{"compound": "LiAuSb", "space_group": "P-43m", "method": "rev-vdW-DF2", "average volume per atom [A^3/atom]": 22.8}
{"compound": "orthorhombic MgLiN", "method": "PBE+D3(BJ)", "average volume per atom [A^3/atom]": 10.3}
{"compound": "ZnGaInO₄", "space_group": "R3m", "system": "-1.5% uniaxial strain along [11-20]", "method": "GGA-PBEsol", "average volume per atom [A^3/atom]": 11.7}
{"compound": "α-quartz SiO₂", "system": "+1% biaxial strain in the (0001) plane", "method": "Tersoff (force field)", "average volume per atom [A^3/atom]": 13.9, "lab value": "unstrained SiO2 (P3221): volume = 12.55 Å³/atom (diffraction)"}
{"compound": "rock salt GaN", "method": "r²SCAN", "average volume per atom [A^3/atom]": 9.4, "lab value": "GaN (P63mc): volume = 11.52 Å³/atom (diffraction)"}
{"compound": "TiSiO₄", "space_group": "C2/m", "system": "+1.5% uniaxial strain along [010]", "method": "GGA-PBEsol", "average volume per atom [A^3/atom]": 10.1}
{"compound": "BaPbZr2O6", "space_group": "Pmm2", "system": "-3.6% uniaxial strain along [100]", "method": "GGA-PBE", "average volume per atom [A^3/atom]": 14.9}
{"compound": "CdI2-type MgBr₂", "method": "DFT-LDA", "average volume per atom [A^3/atom]": 24.9}
{"compound": "ZrPbO₃", "space_group": "Amm2", "system": "+1% uniaxial strain along [010]", "method": "GGA-PBE", "average volume per atom [A^3/atom]": 15.1, "lab value": "unstrained ZrPbO3 (Amm2): volume = 14.36 Å³/atom (diffraction)"}
{"compound": "tetragonal ZrO₂", "system": "-0.75% uniaxial strain along [110]", "method": "PET-MAD-S 1.6 (machine-learned potential)", "average volume per atom [A^3/atom]": 11.3, "lab value": "unstrained ZrO2 (P42/nmc): volume = 11.16 Å³/atom (diffraction)"}
{"compound": "Cs2Pb2Br5I", "space_group": "Cmmm", "system": "-0.8% biaxial strain in the (010) plane", "method": "DFT-LDA", "average volume per atom [A^3/atom]": 39.1}
{"compound": "Ga₂InP₃", "space_group": "P3m1", "method": "GFN1-xTB (tight binding)", "average volume per atom [A^3/atom]": 23.5}
{"compound": "ordered Ga₀.₅Al₀.₅Sb", "space_group": "P4̄m2", "method": "PET-MAD-S 1.6 (machine-learned potential)", "average volume per atom [A^3/atom]": 29.2}
{"compound": "Hf4SiN3", "space_group": "P63/mmc", "method": "PET-OMat-S (machine-learned potential)", "average volume per atom [A^3/atom]": 13.3}
{"compound": "GaMn₂Si", "space_group": "Pmn2₁", "system": "spins alternating (100) planes", "method": "GGA-PBE", "average volume per atom [A^3/atom]": 12.8}
{"compound": "AgIrMoNb", "space_group": "Pmm2", "method": "GGA-PBE", "average volume per atom [A^3/atom]": 16.1}